Q: What does PET-OMat-S (machine-learned potential) give for Al2Cu3Ge in R-3m?
A: The elastic tensor component C<sub>44</sub> is 11.97 GPa, the ν<sub>H</sub> is 0.423, the longitudinal sound velocity v<sub>l</sub> (polycrystalline) is 4.402 km/s, the transverse acoustic velocity v<sub>T</sub> in polycrystalline form is 1.603 km/s and the Debye temperature from elastic constants is 223.6 K.

Q: What does DFT-PBEsol give for ScAl<sub>4</sub>N<sub>5</sub> in I4/m?
A: The cell volume per atom is 9 A^3/atom.

Q: What does DFT-PBEsol give for Sc<sub>3</sub>Zn in I4/mmm?
A: The lowest optical phonon frequency at Γ (imaginary shown as negative) is 74.69 cm⁻¹.

Task: estimate the DFT-PBEsol result for Mg<sub>6</sub>ZnSi in Pm-3.
Answer: calculated band gap E<sub>g</sub> 0.0 eV

Q: What does rev-vdW-DF2 give for Hf<sub>3</sub>TaN in Pm-3m?
A: The formation energy is -0.8 eV/atom.

Task: estimate the DFT (r2SCAN) result for Ag<sub>2</sub>Rh<sub>3</sub>Zn in P4/mmm.
Answer: lowest optical phonon frequency at Γ (imaginary shown as negative) 69.82 cm⁻¹

Q: What does hybrid DFT (HSE06) give for In<sub>2</sub>Ga<sub>2</sub>PAs<sub>3</sub> in P3m1 (under 4 GPa) (remark: without LO-TO splitting)?
A: The highest Γ-point phonon frequency is 353 cm⁻¹.

Q: What does DFT (r2SCAN) give for Ga4PAsSb2 in Amm2?
A: The hole effective mass m<sub>h</sub>* harmonically averaged over directions is 0.086 m_e.

Task: estimate the PET-OMat-S (machine-learned potential) result for C54 titanium disilicide ((100) in-plane biaxial strain of +0.8%).
Answer: strain energy E<sub>s</sub> 1.866 meV per atom and mean biaxial stress (tension positive) 2.630 GPa

Task: estimate the MS-PBEl result for Ca<sub>2</sub>GaSn in Amm2 (remark: doubtful: it includes the strain energy of another functional's geometry).
Answer: formation energy -0.6 eV/atom

Q: What does rev-vdW-DF2 give for NbZrCGe in P-6m2?
A: The formation energy is -0.7 eV/atom.

Q: What does DFT-PBEsol give for SrTiPt2Ga in I-4m2 (-1.5% biaxial strain in the (001) plane)?
A: The lowest optical phonon frequency at Γ (imaginary shown as negative) is 95.51 cm⁻¹.

Q: What does PET-OMAD-S (machine-learned potential) give for Sn<sub>7</sub>Se<sub>2</sub>Te<sub>5</sub> in C2/m ([100], [010] shear strain component = +3%) (remark: without LO-TO splitting)?
A: The highest Γ-point phonon frequency is 129 cm⁻¹.

Task: estimate the DFT-PBEsol result for LaNiAl in P4/nmm.
Answer: out-of-plane (c-axis) ρλ product 14.33 10⁻¹⁶ Ω m²

Q: What does mBEEF give for YTa2Ge2 in I4/mmm?
A: The formation energy is -0.6 eV/atom.

Task: estimate the PET-OMAD-S (machine-learned potential) result for CsVP<sub>2</sub> in Fd-3m.
Answer: bulk elastic modulus 45 GPa

Task: estimate the hybrid DFT (HSE06) result for Ti<sub>2</sub>MoRu in P4/mmm.
Answer: cell volume per atom 15 A^3/atom

Task: estimate the DFT (r2SCAN) result for Zr<sub>6</sub>CdGa in Pm-3.
Answer: formation energy -0.2 eV/atom

Task: estimate the r2SCANh result for BaAgBiSe<sub>3</sub> in P2<sub>1</sub>/m.
Answer: calculated band gap E<sub>g</sub> 1.6 eV

Q: What does PET-MAD-S 1.6 (machine-learned potential) give for cubic perovskite calcium zirconium oxide?
A: The cell volume per atom is 14 A^3/atom.
In experiments on CaZrO3 (Pm-3m), the volume is 12.99 Å³/atom (diffraction).

Q: What does r2SCAN+D3(BJ) give for MgAg<sub>2</sub>TiS<sub>4</sub> in I-42m?
A: The formation energy is -1.0 eV/atom.

Q: What does hybrid DFT (HSE06) give for CrB-type CaSi in Cmcm (-3% uniaxial strain along [100], other dimensions held)?
A: The calculated band gap E<sub>g</sub> is 0.0 eV.

Task: estimate the HSEsol result for silicon phosphide in R-3m.
Answer: calculated minimum vertical band gap 2.656 eV
In the lab, SiP (Cmc21) shows a band gap of 1.71 eV.

Q: What does PBE0 give for ScAlN<sub>2</sub> in R-3m ((0001) in-plane biaxial strain of +3%)?
A: The calculated band gap E<sub>g</sub> is 2.2 eV.